{"compound": "NiFeW4B4", "space_group": "C2/m, #12", "method": "MACE-MPA-0 (machine-learned potential)", "Hill shear modulus [GPa]": 191.8, "E_Hill [GPa]": 490.3, "Poisson's ratio from the Hill-averaged bulk and shear moduli": 0.278, "aggregate compressional wave velocity VP [km s⁻¹]": 6.627, "transverse elastic wave velocity in the polycrystal [km s⁻¹]": 3.673, "Debye temperature derived from elastic moduli [K]": 557.5}
{"compound": "MgTe", "space_group": "Fm-3m", "method": "PBEsol", "Hill shear modulus [GPa]": 33.21, "E_Hill [GPa]": 81.64, "E − EWZ [meV per atom]": -1.89}
{"compound": "ordered AlP0.4As0.6", "space_group": "R3m, #160", "method": "SevenNet-0 (machine-learned potential)", "Hill shear modulus [GPa]": 35.91, "E_Hill [GPa]": 93.56}
{"compound": "GeSiS2Se2", "space_group": "C2, #5", "system": "C2 ordering, 50% unlike pairs", "method": "PET-OMAD-S (machine-learned potential)", "Hill shear modulus [GPa]": 13.05, "E_Hill [GPa]": 32.49, "highest zone-center phonon frequency of the computed cell [cm-1]": 505.4, "E_rel (reference: C2 ordering, 67% unlike pairs) [meV per atom]": 2.269, "Poisson's ratio from the Hill-averaged bulk and shear moduli": 0.244, "aggregate compressional wave velocity VP [km s⁻¹]": 3.249}
{"compound": "rutile SnO2", "space_group": "P42/mnm", "method": "PBEsol", "Hill shear modulus [GPa]": 87.76, "E_Hill [GPa]": 228.2, "c11 [GPa]": 228.6, "c13 [GPa]": 142.8, "c33 [GPa]": 402.8, "observed": "shear modulus 101.7 GPa, Young's modulus 263 GPa (298 K), C11 261.7 GPa (single crystal), C13 156 GPa (single crystal, ultrasonic pulse superposition), C33 449.6 GPa (cassiterite (rutile structure), 298 K)"}
{"compound": "aluminum antimonide (AlSb)", "space_group": "Pa-3, #205", "method": "PBEsol", "Hill shear modulus [GPa]": 28.08, "E_Hill [GPa]": 71.77, "c11 [GPa]": 88.44, "c12 [GPa]": 36.62, "c44 [GPa]": 29.63, "observed": "AlSb (F-43m): shear modulus 31.9 GPa; AlSb (zincblende, F-43m): Young's modulus 79.4 GPa (isotropic polycrystal average)"}
{"compound": "HfRb4Se4", "space_group": "P-43m, #215", "method": "PBEsol", "Hill shear modulus [GPa]": 7.51, "E_Hill [GPa]": 19.43, "c11 [GPa]": 30.22, "c12 [GPa]": 8.51, "c44 [GPa]": 5.84}
{"compound": "GeSi5", "space_group": "P3m1", "system": "on the lattice of SnSi5", "method": "PBEsol", "Hill shear modulus [GPa]": 55.93, "E_Hill [GPa]": 128.6, "c11 [GPa]": 142.1, "c12 [GPa]": 25.10, "c13 [GPa]": 17.12}
{"compound": "ordered CdS0.1Se0.9", "space_group": "Cm, #8", "method": "Stillinger-Weber (force field)", "Hill shear modulus [GPa]": 32.12, "E_Hill [GPa]": 80.47}
{"compound": "SnCSi14", "space_group": "P-42m, #111", "method": "PET-OMat-S (machine-learned potential)", "Hill shear modulus [GPa]": 56.78, "E_Hill [GPa]": 140.6, "c11 [GPa]": 148.5, "c12 [GPa]": 59.24, "c13 [GPa]": 62.00, "c33 [GPa]": 141.0}
{"compound": "InBPSb", "space_group": "Pmm2, #25", "method": "SevenNet-l3i5 (machine-learned potential)", "remark": "doubtful: the cell is unstable against strain in DFT", "Hill shear modulus [GPa]": 28.34, "E_Hill [GPa]": 75.04, "Poisson's ratio from the Hill-averaged bulk and shear moduli": 0.324, "aggregate compressional wave velocity VP [km s⁻¹]": 4.433, "transverse elastic wave velocity in the polycrystal [km s⁻¹]": 2.263, "Debye temperature derived from elastic moduli [K]": 274.1}
{"compound": "FeNiSc2O6", "space_group": "R3, #146", "method": "PET-OMat-S (machine-learned potential)", "Hill shear modulus [GPa]": 54.35, "E_Hill [GPa]": 145.7, "c11 [GPa]": 247.0, "c12 [GPa]": 148.2, "c13 [GPa]": 95.86, "c33 [GPa]": 210.1}
{"compound": "Zn2HgCdS4", "space_group": "P3m1, #156", "method": "MACE-MPA-0 (machine-learned potential)", "Hill shear modulus [GPa]": 20.47, "E_Hill [GPa]": 54.80, "c11 [GPa]": 82.08, "c12 [GPa]": 43.05, "c13 [GPa]": 37.96, "c33 [GPa]": 111.0}
{"compound": "MoTa5C6", "space_group": "Cmmm, #65", "method": "MACE-MPA-0 (machine-learned potential)", "Hill shear modulus [GPa]": 210.4, "E_Hill [GPa]": 533.7}
{"compound": "Al8Ni4Co3Rh", "space_group": "P4/mmm, #123", "method": "PET-OMat-S (machine-learned potential)", "Hill shear modulus [GPa]": 70.30, "E_Hill [GPa]": 184.7, "c11 [GPa]": 214.3, "c12 [GPa]": 131.3, "c13 [GPa]": 149.9, "c33 [GPa]": 196.4}
{"compound": "ordered InP0.75As0.25", "space_group": "P3m1, #156", "method": "SevenNet-l3i5 (machine-learned potential)", "Hill shear modulus [GPa]": 30.01, "E_Hill [GPa]": 76.19, "c11 [GPa]": 98.01, "c12 [GPa]": 35.96, "c13 [GPa]": 31.73, "c33 [GPa]": 100.5}
{"compound": "AlCuNiAg", "space_group": "P4mm, #99", "method": "MACE-MPA-0 (machine-learned potential)", "Hill shear modulus [GPa]": 40.10, "E_Hill [GPa]": 107.7, "c11 [GPa]": 140.9, "c12 [GPa]": 95.02, "c13 [GPa]": 106.1, "c33 [GPa]": 129.1}
{"compound": "Ti2CsP2", "space_group": "I4/mmm, #139", "method": "MACE-MPA-0 (machine-learned potential)", "Hill shear modulus [GPa]": 17.26, "E_Hill [GPa]": 43.99, "c11 [GPa]": 50.52, "c12 [GPa]": 27.84, "c13 [GPa]": 17.01, "c33 [GPa]": 67.81}
{"compound": "Sc2Eu2CAs2", "space_group": "P-6m2, #187", "method": "SevenNet-l3i5 (machine-learned potential)", "Hill shear modulus [GPa]": 21.06, "E_Hill [GPa]": 57.13, "c11 [GPa]": 84.75, "c12 [GPa]": 62.32, "c13 [GPa]": 42.61, "c33 [GPa]": 136.0}
{"compound": "Mo2Nb2O11", "space_group": "R-3m, #166", "method": "SevenNet-l3i5+D3(BJ) (machine-learned potential)", "Hill shear modulus [GPa]": 23.02, "E_Hill [GPa]": 58.61, "c11 [GPa]": 128.6, "c12 [GPa]": 61.83, "c13 [GPa]": 24.76, "c33 [GPa]": 29.85}
{"compound": "GaP", "space_group": "P63mc", "system": "on the lattice of GaAs", "method": "PET-MAD-S 1.6+D3(BJ) (machine-learned potential)", "Hill shear modulus [GPa]": 45.66, "E_Hill [GPa]": 104.7, "c11 [GPa]": 115.9, "c12 [GPa]": 22.62, "c13 [GPa]": 9.44, "c33 [GPa]": 129.0, "observed": "unstrained GaP (F-43m): shear modulus 56 GPa (polycrystal, 298 K), Young's modulus 142 GPa"}
{"compound": "In3P2Sb", "space_group": "Imm2, #44", "method": "MACE-MPA-0 (machine-learned potential)", "Hill shear modulus [GPa]": 22.40, "E_Hill [GPa]": 59.26, "Poisson's ratio from the Hill-averaged bulk and shear moduli": 0.323, "empirically estimated Vickers hardness [GPa]": 3.382, "aggregate compressional wave velocity VP [km s⁻¹]": 4.138, "transverse elastic wave velocity in the polycrystal [km s⁻¹]": 2.117}
{"compound": "GaBSb2", "space_group": "P-4m2, #115", "method": "PBEsol", "Hill shear modulus [GPa]": 44.64, "E_Hill [GPa]": 111.0, "c11 [GPa]": 133.8, "c12 [GPa]": 29.95, "c13 [GPa]": 48.60, "c33 [GPa]": 126.2}
{"compound": "GeSi2", "space_group": "I-4m2", "method": "PBE", "Hill shear modulus [GPa]": 58.74, "E_Hill [GPa]": 141.2, "c11 [GPa]": 164.7, "c12 [GPa]": 23.41, "c13 [GPa]": 48.84}
{"compound": "PZT 50/50 (Pb2ZrTiO6)", "space_group": "Pmm2, #25", "method": "MACE-MPA-0 (machine-learned potential)", "remark": "doubtful: it relaxed to a cell whose proportions differ from the given one's by over 8%", "Hill shear modulus [GPa]": 24.02, "E_Hill [GPa]": 64.01, "Poisson's ratio from the Hill-averaged bulk and shear moduli": 0.332, "aggregate compressional wave velocity VP [km s⁻¹]": 3.614, "transverse elastic wave velocity in the polycrystal [km s⁻¹]": 1.811, "Debye temperature derived from elastic moduli [K]": 246.8, "observed": "PbZr0.5Ti0.5O3 (alloy): shear modulus 30 GPa (ceramic, sample possibly porous)"}
{"compound": "GaFeMn", "space_group": "P63/mmc, #194", "method": "MACE-MPA-0 (machine-learned potential)", "Hill shear modulus [GPa]": 64.23, "E_Hill [GPa]": 164.6, "c11 [GPa]": 267.7, "c12 [GPa]": 111.1, "c13 [GPa]": 40.96, "c33 [GPa]": 225.1}
{"compound": "ordered Hf0.2Zr0.8Se2", "space_group": "I4/m, #87", "method": "SevenNet-0 (machine-learned potential)", "Hill shear modulus [GPa]": 20.09, "E_Hill [GPa]": 56.44, "c11 [GPa]": 143.7, "c12 [GPa]": 81.75, "c13 [GPa]": 70.85, "c33 [GPa]": 154.1}
{"compound": "FeAu3", "space_group": "C2/m, #12", "method": "EAM (force field)", "Hill shear modulus [GPa]": 42.70, "E_Hill [GPa]": 118.5, "Poisson's ratio from the Hill-averaged bulk and shear moduli": 0.388, "aggregate compressional wave velocity VP [km s⁻¹]": 3.664, "transverse elastic wave velocity in the polycrystal [km s⁻¹]": 1.570, "Debye temperature derived from elastic moduli [K]": 211.8}
{"compound": "NbTiSi2", "space_group": "Pmm2, #25", "method": "PET-OMat-S (machine-learned potential)", "Hill shear modulus [GPa]": 60.78, "E_Hill [GPa]": 159.8, "Poisson's ratio from the Hill-averaged bulk and shear moduli": 0.315, "aggregate compressional wave velocity VP [km s⁻¹]": 6.519, "transverse elastic wave velocity in the polycrystal [km s⁻¹]": 3.391, "Debye temperature derived from elastic moduli [K]": 453.4}
{"compound": "zinc-blende SiGe", "space_group": "F-43m", "method": "GFN1-xTB (tight binding)", "Hill shear modulus [GPa]": 39.34, "E_Hill [GPa]": 100.7, "relative energy E_rel (reference: Pmm2 structure) [meV per atom]": 6.76}
{"compound": "Sn2GeSiO8", "space_group": "P1, #1", "method": "SevenNet-l3i5 (machine-learned potential)", "Hill shear modulus [GPa]": 106.3, "E_Hill [GPa]": 268.2, "highest zone-center phonon frequency of the computed cell [cm-1]": 807.0, "total energy with respect to the P2/m-ordered phase [meV per atom]": -8.491, "Poisson's ratio from the Hill-averaged bulk and shear moduli": 0.262, "aggregate compressional wave velocity VP [km s⁻¹]": 7.377}
{"compound": "GaAlBaO3F2", "space_group": "P-62c, #190", "method": "SevenNet-l3i5 (machine-learned potential)", "Hill shear modulus [GPa]": 40.58, "E_Hill [GPa]": 105.4, "c11 [GPa]": 135.1, "c12 [GPa]": 80.71, "c13 [GPa]": 53.12, "c33 [GPa]": 143.0}